Simulation summary

Ag8Sb (I4/mmm), (110) surface, 12.3 Å film | r²SCAN+SOC | density of states N(E) averaged over approximately EF ± 0.2 eV: 0.307 states/eV per atom
BaGa2Ge2 (Cmcm), neutral Ge interstitial, 30-atom cell | HSE06 | density of states N(E) averaged over approximately EF ± 0.4 eV: 0.168 states/eV per atom
SrVSi2O7 (Cmcm), P substituting for O (site 4 of 4), 1 in 28 | PBEsol | total magnetic moment per cell: 3 μB | largest local magnetic moment (spin contribution): 0.699 μB
TiAuZn2 (F-43m), (110) surface, 11.0 Å film | r2SCAN | density of states N(E) averaged over approximately EF ± 0.2 eV: 0.425 states/eV per atom
wollastonite-type CaGeO3, tin on the germanium site (site 2 of 3), sublattice concentration 1/6 | LDA (remark: doubtful: it includes the strain energy of another functional's geometry) | energy of substitution: 1.51 eV
Ti2Sn (P6_3/mmc) | mBEEF | density of states N(E) averaged over approximately EF ± 0.4 eV: 0.839 states/eV per atom
GeS2 (P4_2/nmc), cadmium on the germanium site, sublattice concentration 1/8 | HSE06+D3(BJ) | theoretical maximum bandgap in the neighbourhood of the Fermi energy: 2.042 eV | theoretical occupied-unoccupied gap: 0.000 eV [experimental value: undoped GeS2 (amorphous): optical gap = 3.07 eV]
Cu3TaSe2Te2 (Cmm2), silver on the copper site (site 2 of 2), sublattice concentration 1/12 | HSE06 (remark: doubtful: it includes the strain energy of another functional's geometry) | energy of substitution: 0.25 eV
ordered ZnSe0.2Te0.8 (I-4m2), aluminum on the zinc site (site 2 of 3), sublattice concentration 1/15 | r2SCAN | cell parameter a: 4.288 Å | c-axis lattice parameter: 30.18 Å | average of the 4 shortest interatomic distances from the doping site: 2.659 Å | volume change per atom: 1.474 %
Hf3ZrPd4Ge4 (Pm) | PET-OMat-S+D3(BJ) (machine-learned potential) | incompressibility: 164 GPa
FeSi2(101) surface (P4/mmm), 4.8 Å thick film | SG4 | work function: 4.50 eV [experimental value: FeSi2 (Cmce): work function = 4.7 eV (film, ultraviolet photoelectron spectroscopy)]
ZrRh5In4(110) surface (P4/mmm), 4.6 Å thick film | PET-OMAD-S (machine-learned potential) | E_surf: 1.25 J/m²